DFT results

PBEsol predicts that aluminum gallium arsenide (Al2GaAs3) in R3 has an atomic volume of 23 Å³ per atom.
LDA predicts that 3R-InSe (under uniaxial strain of -3% in the [1-100] direction) has an atomic volume of 28 Å³ per atom.
PBEsol gives cadmium zinc lead oxide (CdZnPbO4) in Imma an atomic volume of 13 Å³ per atom.
r²SCAN gives NaAgHgGeSSe3 in P1 (under biaxial strain of -2% in the (010) plane) a minimum optical phonon frequency ω_min at the Γ point (imaginary modes negative) of 24.93 cm^-1.
PET-MAD-S 1.6 (machine-learned potential) gives intermetallic CaAu2Ga3 in P6/mmm an elastic stiffness c44 of 12.39 GPa, a Hill-averaged Poisson ratio of 0.381, a longitudinal wave velocity of the polycrystalline aggregate of 3.248 km/s, a vt (polycrystal) of 1.425 km/s and a ΘD (elastic) of 178.1 K.
PBEsol gives AlB2P3 in P3m1 (at a pressure of 10 GPa) an atomic volume of 13 Å³ per atom.
HSE06 predicts that In2AlAsSb2 in I-4m2 (+3% biaxial strain in the (001) plane) has a calculated energy band gap of 0.4 eV.
r²SCAN gives Sc2Co3Ir in R-3m (remark: doubtful: a missing or small moment may come from starting with too little spin, or none) an electronic density of states near the Fermi level (within about 0.4 eV) of 1.185 states/eV per atom and a highest Γ-point phonon frequency of the simulation cell of 305.9 cm^-1.
r2SCAN+D3(BJ) gives intermetallic Mg5CdZn4Sn2 in I4/mmm (under biaxial strain of +1.6% in the (001) plane) an atomic volume of 19 Å³ per atom.
PET-MAD-S 1.6 (machine-learned potential) gives cesium rubidium sodium selenide (CsRbNa2Se2) in P4mm a bulk modulus of 20 GPa.
r²SCAN gives K4AuICl2 in P2/m (remark: doubtful) a hole effective mass (harmonic mean over directions) of 1.522 m_0.
PBEsol gives MgZn3S2Te2 in C2 (+1.6% uniaxial strain along [100], other dimensions held) an E_strain of 1.659 meV per atom and a tension-positive uniaxial stress of 1.360 GPa.
PET-MAD-S 1.6 (machine-learned potential) predicts that In3Ga3Sb2AsP3 in Cm has an atomic volume of 26 Å³ per atom.
r2SCAN+D3(BJ) gives LaYO2H2 in P-4m2 (superlattice, 2/2 stacking) a one-third of the trace of the high-frequency dielectric tensor of 4.497, a directionally averaged long-wavelength refractive index of 2.121 and a linear birefringence (e-ray index minus o-ray index) of 0.007.
LDA predicts that CuCdHgAs2O8 in P1 (remark: doubtful: it includes the strain energy of another functional's geometry) has a ΔHf of -1.1 eV per atom.
LDA gives nickel gallium arsenide (Ni4GaAs3) in P-6m2 a calculated energy band gap of 0.0 eV.
HSE06 predicts that gold boride (AuB3) in P-6m2 (constrained to the IrB3 lattice) has a calculated energy band gap of 0.0 eV.
HSE06 predicts that intermetallic Ta3IrGa5 in P-62m has an atomic volume of 16 Å³ per atom.
PBEsol predicts that strontium calcium scandium oxide (SrCaSc4O8) in F-43m (under biaxial strain of +0.75% in the (110) plane) (remark: without LO-TO splitting) has a highest Γ-point phonon frequency of 630 cm^-1.
MACE-MPA-0+D3(BJ) (machine-learned potential) predicts that Ga4S4TeSe in Imm2 (remark: without LO-TO splitting) has a highest Γ-point phonon frequency of 374 cm^-1.
PBEsol predicts that CrTiSi3C5 in P3m1 has a maximum local spin moment of 1.685 μB.
HLE16 predicts that Al2InGa2As5 in Cm has an effective mass of electrons of 0.08 m_0.
LDA (VWN) predicts that intermetallic CrAl5 in P6322 has an electronic density of states near the Fermi level (within about 0.4 eV) of 0.297 states/eV per atom.
HSE06 gives Zr3Sc3Ru2Pd4 in I4/mmm (+1.6% biaxial strain in the (110) plane) an atomic volume of 18 Å³ per atom.
HSE06 predicts that MgCdHg2Te4 in Pm has a minimum optical phonon frequency ω_min at the Γ point (imaginary modes negative) of 21.28 cm^-1.
HSE06 gives cesium silver iodide (CsAgI2) in P4/nmm a density of 4.642 g cm⁻³, a mean distance to the closest neighbouring atom of 3.135 Å, a cell parameter a of 5.685 Å, a cell parameter along the c axis of 10.95 Å and an average Ag-site bond length (5 nearest neighbors) of 2.987 Å.
vdW-DF2 predicts that Heusler TiCu2Al (under uniaxial strain of +1.5% in the [110] direction) has an atomic volume of 15 Å³ per atom. Measurements on unstrained TiCu2Al (Fm-3m) find a volume of 13.66 Å³/atom (diffraction).
HSE06 predicts that cubic Na3Sb (under biaxial strain of +1.5% in the (001) plane) has a calculated Eg^dir of 1.068 eV. Experimentally, Na3Sb (hexagonal, P63/mmc) has a band gap of 1.1 eV (n-type photocathode).
SCAN+rVV10 gives ScSnSbTe4 in R3m (under uniaxial strain of -1% in the [0001] direction) an E_strain of 0.570 meV per atom and a tension-positive uniaxial stress of -0.381 GPa.
PET-OMat-S (machine-learned potential) gives Pb3MgSe4 in P4/mmm a minimum optical phonon frequency ω_min at the Γ point (imaginary modes negative) of -93.92 cm^-1.
r²SCAN gives rock-salt ZrC in Fm-3m an atomic volume of 13 Å³ per atom. Measurements on it find a volume of 12.98 Å³/atom (298 K, diffraction).
HSE06 predicts that K2SeS in P63mc (under biaxial strain of +3% in the (0001) plane) has a calculated energy band gap of 2.2 eV.